| Compound | Space group | Case | Theory | Remark | Result | lab value |
|---|---|---|---|---|---|---|
| Sr$_{3}$MnN$_{3}$ | P6$_{3}$/m, no. 176 | FM spin arrangement | HSE06 | - | largest spin moment on one atom 1.831 μB | - |
| Gd$_{2}$S$_{2}$Te | P$\bar{3}$m1, no. 164 | at the lattice parameters of Ac$_{2}$S$_{2}$Te | CAM-B3LYP | - | largest spin moment on one atom 6.876 μB | - |
| Nb$_{2}$RuIrO$_{8}$ | Imm2, no. 44 | (001) biaxial strain, ε$_{∥}$ = +1.5%, ε$_{⊥}$ = 0 | HSE06 | - | largest spin moment on one atom 0.820 μB | - |
| CuCr$_{2}$Te$_{4}$ | Fd$\bar{3}$m, no. 227 | AFM ↑↑↓↓ | HSE06 | - | largest spin moment on one atom 3.155 μB | CuCr2Te4 (spinel, Fd-3m): ordered moment 3.1118 μB (for Cr, 4.2 K, B site) |
| Cd$_{3}$MnS$_{3}$Se | Amm2, no. 38 | +1% biaxial strain parallel to (001) | PBEsol | - | largest spin moment on one atom 4.260 μB; magnetocrystalline anisotropy (positive for an easy axis) -0.002 meV/atom; magnetocrystalline anisotropy per volume (positive for an easy axis) -0.012 MJ/m³; orbital moment of the most magnetic element 0.003 μB; energy relative to the unstrained cell 0.670 meV/atom; mean in-plane stress, positive in tension 0.454 GPa | - |
| MgMn$_{3}$Hg$_{2}$Te$_{6}$ | C2, no. 5 | - | r²SCAN | - | largest spin moment on one atom 4.436 μB | - |
| Nb$_{2}$VMn$_{3}$ | P6$_{3}$/mmc, no. 194 | parallel spins | rev-vdW-DF2+SOC | doubtful | largest spin moment on one atom 0.279 μB | - |
| O | P4$_{1}$2$_{1}$2, no. 92 | at 6 GPa | rVV10 | - | largest spin moment on one atom 0.633 μB | - |
| Li2MnCl4 | I-4 | spins up-up-down | DD-r²SCANH | - | largest spin moment on one atom 4.577 μB | - |
| CaNi$_{4}$O$_{8}$ | R$\bar{3}$m, no. 166 | - | MS0 | - | largest spin moment on one atom 1.656 μB | - |
| Mn$_{3}$Cu$_{3}$Se$_{8}$ | R$\bar{3}$m, no. 166 | 120° spin configuration | HSE06 | - | largest spin moment on one atom 3.497 μB | - |
| VZr$_{3}$S$_{7}$Se | P3m1, no. 156 | - | TM | - | largest spin moment on one atom 1.321 μB | - |
| Cu$_{2}$NiO$_{2}$ | C2/c, no. 15 | parallel spins | PBEsol+U | - | largest spin moment on one atom 1.612 μB | - |
| C14H16Cu2N8S4 | P-1 | at 1.5 GPa | r²SCAN+D3(BJ) | - | largest spin moment on one atom 0.509 μB | - |
| HgCr$_{2}$O$_{4}$ | I4$_{1}$/amd, no. 141 | -2% biaxial strain parallel to (100) | PBEsol | - | largest spin moment on one atom 2.307 μB; energy relative to the unstrained cell 6.234 meV/atom; mean in-plane stress, positive in tension -4.367 GPa | HgCr2O4 (Fd-3m): ordered moment 1.74 μB (for Cr, assuming a single magnetic phase, at a low temperature, by neutron diffraction, on a polycrystal) |
| DyAgCu$_{4}$ | F$\bar{4}$3m, no. 216 | +1% biaxial strain parallel to (111) | PBEsol | - | largest spin moment on one atom 4.762 μB; mean in-plane stress, positive in tension 1.697 GPa | - |